Compound & Space group & Case & observed & Functional & Volume [Å³ per atom] \\
\hline
zinc-blende AlAs & F$\bar{4}$3m & - & volume = 22.67 Å³/atom (diffraction) & PET-OMAD-S+D3(BJ) (machine-learned potential) & 22.2 \\
BiSbTe$_3$ & P2/m & uniaxial strain ∥ [010]: +3% & - & vdW-DF-cx & 33.8 \\
WMoSe4 & P-6m2 & -1% biaxial strain in the (0001) plane & - & rev-vdW-DF2 & 20.2 \\
PbBiO2Cl & Cmcm & - & volume = 19.49 Å³/atom (diffraction) & PBE & 20.9 \\
BAl$_4$As$_3$Sb$_2$ & R3m & - & - & PBEsol & 23.6 \\
TaOSe & Pmn2$_1$ & - & - & PBEsol & 16.5 \\
MgCuZn & Imma & -1.6% biaxial strain in the (001) plane & - & PBEsol & 14.4 \\
Li$_2$Na$_2$TeSe$_3$ & P3m1 & - & - & PBEsol & 23.2 \\
Mo$_2$W$_5$N$_7$ & P$\bar{6}$m2 & uniaxial strain ∥ [0001]: +1% & - & r2SCAN & 10.3 \\
AgMo & Cmmm & uniaxial strain ∥ [100]: +1.5% & - & AM05 & 15.8 \\
antifluorite Rb$_2$Se & Fm$\bar{3}$m & - & volume = 42.97 Å³/atom (diffraction) & CHGNet 0.3.0 (machine-learned potential) & 44.4 \\
h-BN & P63/mmc & +0.75% biaxial strain in the (0001) plane & unstrained BN (P63/mmc): volume = 9.04 Å³/atom (diffraction) & rev-vdW-DF2 & 9.1 \\
CuIrW$_2$ & Pmm2 & - & - & PBE & 14.7 \\
La4NiCd & F-43m & - & - & PBE & 29.8 \\
B$_3$SbAs$_2$ & Imm2 & - & - & r2SCAN & 15.1 \\
Cr4GaTlC2 & P-6m2 & - & - & PET-OMat-S (machine-learned potential) & 12.3 \\
β1-ThK$_2$F$_6$ & - & - & - & r2SCAN & 15.8 \\
HfSi3O8 & Fmm2 & - & - & PBE & 20.6 \\
TiVSi4 & Amm2 & - & - & PBEsol & 13.3 \\
Zn$_2$Ge$_2$AsP$_3$ & C2 & under an applied pressure of 4.5 GPa & - & r2SCAN & 19.5 \\
InAg7O4 & R-3m & - & - & PBEsol & 17.5 \\
FeCuSeTe & R3m & - & - & PBEsol & 17.5 \\
TiHf$_3$O$_8$ & Pmm2 & - & - & PBE & 11.0 \\
V & Im$\bar{3}$m & - & volume = 13.82 Å³/atom (diffraction) & CHGNet 0.3.0 (machine-learned potential) & 13.5 \\